Simulation summary

Q: What does GGA-PBEsol give for tetragonal BaCuSnTe4 (#82)?
A: The theoretical band gap is 0.00 eV.

Task: estimate the r2SCAN+rVV10 result for tetragonal PbCaTi2O6 (#123).
Answer: volume 11.7 Å³/atom

Q: What does PBE+U give for monoclinic Na3CrCo2O6 (#12)?
A: The largest spin moment on one atom is 2.930 μB.

Task: estimate the GGA-PBE result for Mn2Ta2O7 (Fd-3m) (+1.6% biaxial strain in the (001) plane, other dimensions held) (remark: not the ground state).
Answer: mean electron effective mass 0.39 m_e

Task: estimate the revPBE+U result for Ti2Ni2GaP (R3m).
Answer: volume 14.4 Å³/atom

Task: estimate the r²SCAN result for orthorhombic Pb2ZrTiO6 (#25) (P = 5 GPa).
Answer: longest distance from Zr to its first shell of neighbours 2.220 Å and change in volume -3.957 %

Q: What does SCAN give for CrVO4-III (uniaxial strain ∥ [001]: -0.5%)?
A: The theoretical band gap is 1.60 eV.
Experiment gives CrVO4 (Cmcm) an optical gap of 2.62 eV (from a Tauc plot for direct transitions, at room temperature, by optical absorption, on a pressed polycrystalline pellet).

Q: What does r2SCAN+rVV10 give for tetragonal BaCaNb2O6 (#123) (-1.5% (001) biaxial strain) (remark: doubtful)?
A: The density of states within about 0.2 eV of the Fermi level is 0.241 states/eV per atom.

Task: estimate the PET-MAD-S 1.6 (machine-learned potential) result for monoclinic AlGaNAs (#7).
Answer: formation energy -0.43 eV/atom

Q: What does r2SCAN+D3(BJ) give for monoclinic NbBr4 (#12)?
A: The volume is 28.9 Å³/atom.
When it is measured, the volume is 28.93 Å³/atom (298 K, diffraction).

Task: estimate the DFT-LDA result for Ta5CrN6 (P-31m) (remark: doubtful: it includes the strain energy of another functional's geometry).
Answer: formation energy -1.50 eV/atom

Task: estimate the PBE+D3(BJ) result for tetragonal Ba2PbSnF8 (#99).
Answer: mean electron effective mass 0.64 m_e

Task: estimate the DFT-LDA result for trigonal HfTiTaN3 (#164) (-1.5% (0001) biaxial strain).
Answer: density of states within about 0.4 eV of the Fermi level 0.363 states/eV per atom and mean in-plane stress, positive in tension -8.151 GPa

Q: What does PBE+D3 give for monoclinic InSe (+1.5% (010) biaxial strain) (remark: doubtful: it relaxed to a cell whose proportions differ from the given one's by over 8%)?
A: The lowest optical phonon at the zone centre (negative if imaginary) is 59.22 cm⁻¹.

Task: estimate the LAK result for Sr2AlSbO6 (Fm-3m) (+1.5% uniaxial strain along [110]).
Answer: theoretical smallest direct gap 3.131 eV

Q: What does MACE-MPA-0 (machine-learned potential) give for monoclinic Mo4Nb2N3 (#12)?
A: The shear modulus (Hill average) is 69.89 GPa, the Young's modulus (Hill average) is 193.0 GPa, the Poisson's ratio (Hill average) is 0.381, the longitudinal speed of sound in a polycrystal is 6.400 km/s, the transverse speed of sound in a polycrystal is 2.807 km/s and the elastic Debye temperature is 404.2 K.